Computed values

Na4V2(PO4)3 (Cc) was studied in DFT-HSE06, where its theoretical E$_{gap}$ equals 0.08 eV.

Within r2SCAN+U, Ba2CuMgV2F14 (C2/c) is found to have a theoretical E$_{gap}$ of 1.00 eV.

PdHf$_2$Si$_2$ (No. 12) was studied in DFT-r2SCAN, where its theoretical E$_{gap}$ equals 0.00 eV.

Within DFT-HSE06, C$_9$H$_{17}$NO$_6$ (No. 4) is found to have a theoretical E$_{gap}$ of 6.50 eV.

Within r2SCAN+rVV10, C3H2O4 (P41212) is found to have a theoretical E$_{gap}$ of 4.09 eV.

Within DFT-HSE06, Mn$_3$Li$_2$F$_8$ (No. 2) is found to have a theoretical E$_{gap}$ of 5.02 eV.

Within DFT-HSE06, orthorhombic SrY$_{2}$MnN$_{4}$ (Cmcm, orthorhombic) is found to have a theoretical E$_{gap}$ of 0.00 eV.

Within DFT-HSE06, Ba$_2$AsSe$_4$ (No. 11) is found to have a theoretical E$_{gap}$ of 0.00 eV.

AuRbCl$_4$ (No. 15) was studied in GW (G0W0 from r2SCAN), where its theoretical E$_{gap}$ equals 4.31 eV. Experiment gives it an optical gap of 2.37 eV (layered ABX4 type, monoclinic, powder absorption spectroscopy).

AlRu$_2$Ge (No. 51) was studied in DFT-r2SCAN, where its theoretical E$_{gap}$ equals 0.00 eV.

C$_6$H$_5$NO$_2$S$_3$ (No. 14) was studied in r2SCAN+rVV10, where its theoretical E$_{gap}$ equals 2.91 eV.

Within DFT-HSE06, ULiRbBr$_6$ (No. 163) is found to have a theoretical E$_{gap}$ of 3.14 eV.

K$_2$TlHF$_6$ (No. 2) was studied in DFT-r2SCAN, where its theoretical E$_{gap}$ equals 3.63 eV.

Tl2AcNpSe4 (P2/m) was studied in DFT-HSE06, where its theoretical E$_{gap}$ equals 2.09 eV.

Within r2SCAN+U, AgCu$_2$MgO$_{10}$Se$_2$ (No. 1) is found to have a theoretical E$_{gap}$ of 0.60 eV.

Within DFT-HSE06, monoclinic Na$_{2}$NiOsO$_{6}$ (P2$_{1}$/c, monoclinic) is found to have a theoretical E$_{gap}$ of 2.00 eV.

Within r2SCAN+rVV10, K2Dy2USe6 (C2/m) (remark: 4f levels left out) is found to have a theoretical E$_{gap}$ of 0.91 eV.

Within DFT-r2SCAN, CaAlSiO4(OH) (P212121) is found to have a theoretical E$_{gap}$ of 6.31 eV.

Within DFT-r2SCAN, Cu5Ga3 (Cmcm) is found to have a theoretical E$_{gap}$ of 0.00 eV.

TlLiGe$_2$Cl$_6$ (No. 15) was studied in r2SCAN+rVV10, where its theoretical E$_{gap}$ equals 3.54 eV.

Within DFT-HSE06, PtPd$_2$Co$_4$ (No. 65) is found to have a theoretical E$_{gap}$ of 0.00 eV.

C9H12N2O5 (P21) was studied in r2SCAN+rVV10, where its theoretical E$_{gap}$ equals 3.04 eV.

Within DFT-HSE06, α-CrO$_2$H (No. 160) is found to have a theoretical E$_{gap}$ of 4.63 eV. In experiments on CrO2H (phase not stated), the optical gap is 3.0 eV (n-type inner layer of passive film on Cr, pH 8.5 buffer, photocurrent spectroscopy).

NbBa$_3$O$_6$ (No. 1) was studied in DFT-HSE06, where its theoretical E$_{gap}$ equals 2.39 eV.